Cr4GeSe8 [F-43m] / DFT-r2SCAN / fraction of the positive contribution to thermal expansion canceled by modes with negative Grüneisen parameters at 300 K (r2SCAN) 0.00 % / r2SCAN full-QHA average linear CTE at 300 K 11.5 ppm/°C
Cu2HgO4 [I41/a], (110) surface / DFT-r2SCAN / surface energy σ 1.12 J m⁻²
defect chalcopyrite manganese selenogallate / r²SCAN+rVV10 (remark: without LO-TO splitting) / highest phonon wavenumber at q = 0 (without LO–TO splitting) 252 cm-1 [experimental value: highest zone-centre phonon 255.3 cm⁻¹ (single crystal, 295 K, polarised Raman)]
monoclinic LiCaMgSiN3 [C2/m, #12] / DFT-r2SCAN / r2SCAN Boltzmann-transport lattice thermal conductivity κl along the best-conducting direction at 300 K 6.23 W/m-K
C40 niobium disilicide (21-31) surface / DFT-r2SCAN / surface energy σ 2.18 J m⁻²
orthorhombic Ba3ZnGa intermetallic [Amm2, #38], spin-orbit: if heavy / r²SCAN with the coupling to phonons / electronic heat capacity coefficient calculated with r2SCAN, after any correction for spin-orbit interaction 13.01 mJ/(mol K²)
hexagonal hafnium zirconium nitride (HfZr3N4) [P-6m2, #187], spin-orbit: if heavy / Eliashberg theory (on r²SCAN's linear response, with PBEsol's spin-orbit correction) / isotropic Migdal–Eliashberg critical temperature 0.0 K / anisotropic Eliashberg Tc with the r2SCAN functional (incl. SOC correction, if any) 0.0 K / electron-phonon coupling constant λ 0.24 / logarithmic average phonon frequency ω_log in r2SCAN, including any spin-orbit correction 31.4 meV / electronic heat capacity coefficient calculated with r2SCAN, after any correction for spin-orbit interaction 2.95 mJ/(mol K²) / r2SCAN λ⟨ω²⟩ with spin-orbit correction where applied 413 meV²
hexagonal Ti5CuBi3 intermetallic [P6_3/mcm, #193] / r²SCAN, from the Fermi surface / average unscreened plasma frequency 2.49 eV
cubic PtAg7 intermetallic [Fm-3m, #225] / revTPSS / calculated density 12.09 g/cm^3 / DOS at EF 0.21 per eV per atom
monoclinic strontium yttrium fluoride (SrYF5) [C2/c, #15] / r²SCAN+rVV10 / calculated density 4.81 g/cm^3 / energy relative to competing phases 19 meV per atom / cohesive energy per atom 5.94 eV atom⁻¹
orthorhombic barium copper scandium telluride (BaCuScTe3) [Cmcm, #63] / AMSET without the carriers' screening of phonons (r²SCAN's bands fitted to HSE06's, with spin-orbit coupling) / AMSET-calculated electron mobility μe at 600 K 18 cm²/Vs / maximum n-type power factor at 600 K (AMSET) 5.4 μW/(cm K²) / AMSET-predicted Seebeck coefficient α at 600 K for 10¹⁹ cm⁻³ electron doping -320 μV K⁻¹ / ZT at optimal n-type doping (T = 600 K, assumed κL) 0.26 / μe (AMSET, 600 K, second-best axis) 11 cm²/Vs / 1/τ_POP (electrons, pure crystal, 600 K) 186.5 per ps
zinc-blende ZnS [F-43m, #216] / DD-r²SCANH with spin-orbit coupling / theoretical VBM–CBM gap 3.97 eV [experimental value: band gap 3.54 eV (zincblende, 300 K, direct)]
orthorhombic magnesium mercury telluride (Mg2HgTe3) [Imm2, #44], temperature: 300, mass of: Hg, mass: 24.3 / Boltzmann equation in r²SCAN+rVV10, with Hg's mass set to 24.3 / share of κ_lat due to interband phonon tunnelling at 300 K (r2SCAN, Boltzmann equation, mass substitution on one element) 2.63 % / r2SCAN BTE 4ph share of heat-carrying phonon scattering at T = 300 K with mass substitution on one element 30.4 % / mean free path above which phonons carry half of the heat at 300 K (Boltzmann transport equation, r²SCAN, altered mass for one element) 110.2 nm / lattice thermal conductivity along the a axis at 300 K from the Boltzmann transport equation in r2SCAN with the atomic mass of one element changed 4.39 W/m-K / κl,b (300 K, BTE, r2SCAN, mass substitution on one element) 3.54 W/m-K / c-axis lattice thermal conductivity at 300 K from the Boltzmann transport equation in r2SCAN with the atomic mass of one element altered 3.86 W/m-K
cubic holmium yttrium nitride (HoY3N4) [Pm-3m, #221] / DFT-r2SCAN / modulus of rigidity 131 GPa / elastic modulus (E) 314 GPa
hexagonal In4Se3S [P6_3mc, #186] / DFT-HSE06 / theoretical VBM–CBM gap 1.28 eV
orthorhombic Nd2Zn2Ga3 intermetallic [Cmcm, #63] / linear response in r²SCAN / electron-phonon coupling constant λ (r2SCAN) 0.37
monoclinic Cu2CoSiO5 [C2/m, #12] / PBEsol+U / dn_avg/dP -0.07 10⁻³ per GPa / maximum stress-optic constant C 19.43 per TPa / maximum M2 (longitudinal acoustic mode) 2.34 10⁻¹⁵ s³/kg / maximum n⁷p²/(ρv) for Brillouin scattering 95.4 10⁻⁹ m² s/kg
Pb2YSbO6 [C2/c] / a photodiode's simulation (drift-diffusion, with HSE06's gap and carriers and r²SCAN+rVV10's spectrum) (remark: for evenly absorbed light, since the calculation absorbs none) / photodiode 3 dB bandwidth 6.70 GHz / J_sat 14149.9 A/cm²
monoclinic lanthanum(III) molybdate [C2/c, #15] / derived from AMSET without the carriers' screening of phonons (r²SCAN's bands fitted to HSE06's, with spin-orbit coupling), and from the phonons' Boltzmann equation (r²SCAN+U) / figure of merit zT at 900 K and optimal electron doping, with κl scaled from its 300 K value 0.0807
triclinic V2SiO5 [P-1, #2], temperature: 300, grain: 20 / Boltzmann equation in r²SCAN (remark: without scattering by spins) / lattice thermal conductivity (κxx + κyy + κzz)/3 at 300 K (r2SCAN, BTE) 13.29 W/m-K / r2SCAN BTE phonon thermal conductivity κph in the direction of poorest heat conduction at 300 K 12.12 W/m-K / κL,max/κL,min at 300 K (r2SCAN, BTE) 1.21 / direction-averaged κL (r2SCAN, 300 K, 20 nm grains) 4.08 W/m-K
manganosite (manganous oxide), temperature: 300 / Boltzmann equation in the hybrid HSE06 (remark: without scattering by spins) / average lattice thermal conductivity at 300 K from the Boltzmann transport equation (HSE06) 12.82 W/m-K / smallest eigenvalue of κ_lat (HSE06, phonon BTE, T = 300 K) 12.82 W/m-K / lattice thermal conductivity anisotropy ratio κ_max/κ_min at 300 K (BTE, HSE06) 1.00 [experimental value: thermal conductivity 0.1 W/(cm K) (single crystal, 310 K, Verneuil-grown, unannealed)]
Zn2GaO2N [Cmc21] / HSE06+D3 / theoretical Eg^dir 2.46 eV / bandgap calculated with spin–orbit coupling (SOC) 2.46 eV / calculated density 5.95 g/cm^3 / energy relative to competing phases 6 meV per atom
orthorhombic MnAlSbO5 [Pbam, #55] / r²SCAN+U / calculated density 5.41 g/cm^3 / energy relative to competing phases 202 meV per atom
hexagonal DyNiIn intermetallic [P-62m, #189], element: Ni / r²SCAN, harmonic / single-axis r.m.s. atomic displacement √⟨u²⟩ of Ni at T = 298 K (r2SCAN meta-GGA) 0.098 angstrom